Computed values

ZnHf2N3I [P4/mmm] by PBEsol (remark: doubtful) => average DOS within approximately ±0.4 eV of the Fermi level 0.205 states/eV per atom
alpha-Ge$_3$N$_4$, point defect Va$_{N}^{0}$ (site 1 of 4), 28-atom cell, N-rich by MACE-MPA-0 (machine-learned potential) => formation energy 1.91 eV
Fe$_3$CoPdNi [Amm2] by PBEsol => net magnetic moment μ 1.73 μB per atom
WMo2 [C2/m] by PBEsol => cell parameter a 9.413 Å, unit cell dimension b 4.430 Å, unit-cell parameter c 5.433 Å
Re3Ni, (0001) film, about 9 Å thick by PW91 => average DOS within approximately ±0.2 eV of the Fermi level 0.655 states/eV per atom
(10-10)-oriented NiAs-type VP surface [P6$_3$/mmc], 10.7 Å film by WC => average DOS within approximately ±0.2 eV of the Fermi level 0.877 states/eV per atom
AlIn3P4 [P-43m] by MS2 => theoretical bandgap energy 1.68 eV [measured: AlIn3P4 (alloy, P63mc): band gap 2.05 eV (nanostructure, 300 K, cathodoluminescence)]
LaFe$_4$Sb$_{12}$ [Im-3], point defect Si$_{Sb}$, 8.33% Si by PBE (remark: doubtful) => average DOS within approximately ±0.4 eV of the Fermi level 0.515 states/eV per atom, electron spin polarization in an energy window around E$_F$ -53.83 %
ordered In$_{0.5}$Ga$_{0.5}$S$_{0.25}$Se$_{0.75}$ [Cm], freestanding sheet, 1 layer by PBE+D3(BJ) (remark: doubtful) => ionization potential 5.98 eV
ordered Ge$_{1.5}$Si$_{1.5}$N$_4$ [Pm], point defect Se$_{N}$ (site 6 of 8), 1 in 16 by PBE => net magnetic moment of the simulation cell (spin only) 0.958 Bohr magnetons, largest local spin magnetic moment μ$_{spin}$ 0.185 Bohr magnetons
ordered PtSTe$_{0.25}$Se$_{0.75}$, freestanding sheet by PBE (remark: doubtful) => ionization potential 6.23 eV
P, point defect Sb$_{P}$ in a sheet, 5.56% Sb by WC (remark: doubtful) => electron affinity χ 4.37 eV
(11-20)-oriented B$_3$AlN$_4$ surface [P3m1], 6.7 Å film by PBEsol => specific surface energy 1.13 J/m²
(101)-oriented ThCr2Si2-type BaZn$_2$P$_2$ surface, 7.6 Å film by revPBE (remark: doubtful: it includes the strain energy of another functional's geometry) => specific surface energy 0.48 J/m²
Ta3Ga2, (100) film, about 10 Å thick, with Cd for the outermost Ga by PBE => average DOS within approximately ±0.2 eV of the Fermi level 0.785 states/eV per atom
Al$_2$S$_3$ [Cc], point defect Cl$_{S}$ (site 3 of 3), 1 in 18 by PBE => net magnetic moment of the simulation cell (spin only) 1 Bohr magnetons, largest local spin magnetic moment μ$_{spin}$ 0.219 Bohr magnetons
(11-20)-oriented ZnSiN$_2$ surface [P3m1], 9.1 Å film by HSE06@PBE => ionization potential 6.15 eV
ordered Sb$_2$Se$_{1.5}$Te$_{1.5}$ [C2/m] by LDA (remark: doubtful: it includes the strain energy of another functional's geometry) => heat of formation -0.16 eV per atom
ZnSe, (110) film, about 10 Å thick by PBE => theoretical bandgap energy 1.86 eV
(11-20)-oriented ScZnInO$_4$ surface [R3m], 3.4 Å film by PBE => nearest-neighbor distance averaged over all atoms 1.982 Å, film thickness (nucleus to nucleus) 2.563 Å, smallest interatomic separation 1.921 Å
W$_2$Ta [P-3m1], point defect Re$_{Ta}$, 1 in 9 by vdW-DF-cx (remark: doubtful) => average DOS within approximately ±0.4 eV of the Fermi level 0.431 states/eV per atom
BaSrH3NO6 [P-6] by PBEsol => largest normal-mode wavenumber at the simulation cell's Brillouin-zone center 3673 1/cm
ZrSiC2 [P3m1], Ta substituting for Zr (site 1 of 2), 1 in 8 by LDA (remark: doubtful: it includes the strain energy of another functional's geometry) => ΔE$_{sub}$ 0.19 eV
(11-20)-oriented HgSiN$_2$ surface [P3m1], 7.8 Å film by LDA (remark: doubtful: the cells may differ in a second way, such as a distortion that only some of them made, so their differences needn't come from the stated change) => ionization potential 5.59 eV
In$_4$PN$_3$ [P-43m] by r2SCAN => heat of formation -0.02 eV per atom
Al2O3 [R-3], (11-20) surface, 4.8 Å film by r2SCAN+D4 (remark: doubtful: it includes the strain energy of another functional's geometry) => specific surface energy 1.84 J/m² [measured: Al2O3 (phase not stated): mean surface energy 0.905 J/m² (face)]
ordered In$_{0.75}$Ga$_{0.25}$N [Cm] by PET-OMat-S (machine-learned potential) => volume 15.0 Å^3/atom
Ba$_2$PbAs$_2$ [Cmc2$_1$] by MACE-MPA-0 (machine-learned potential) => bulk modulus K 31 GPa
(11-20)-oriented NaSbSeTe surface [R3m], 10.6 Å film by SCAN => ionization potential 4.72 eV
BN, freestanding sheet by PBEsol => ionization potential 5.89 eV
(110)-oriented Heusler TiNi$_2$Al surface, 8.3 Å film by PBE => WF 4.23 eV
(10-10)-oriented MgYGa surface [P-62m], 6.2 Å film by LDA => WF 3.24 eV